DFT results

At the DFT (PBE) level, a 2D sheet of ordered SnS₀.₅Se₀.₅ shows a theoretical lowest direct band-gap energy E_dir of 1.262 eV. Experimentally, unstrained InP (zinc blende, F-43m) has a highest zone-centre phonon of 305 cm⁻¹ (single crystal, 300 K, Raman scattering). According to Vashishta (force field), wurtzite InP (P63mc) (+4.5% uniaxial strain along [0001]) (remark: without LO-TO splitting) has a highest-frequency Γ mode without LO–TO splitting of 330 1/cm. At the SCAN level, TiNb (Pm3̄m) shows a cell volume per atom of 17 Å³ per atom. Measurements on Ge0.25Si0.75 (diamond-type random alloy, Fd-3m) find a highest zone-centre phonon of 502 cm⁻¹ (film, 300 K, Raman scattering). At the DFT-LDA level, ordered Ge₀.₂₅Si₀.₇₅ (C2/m) (remark: without LO-TO splitting) shows a highest-frequency Γ mode without LO–TO splitting of 510 1/cm.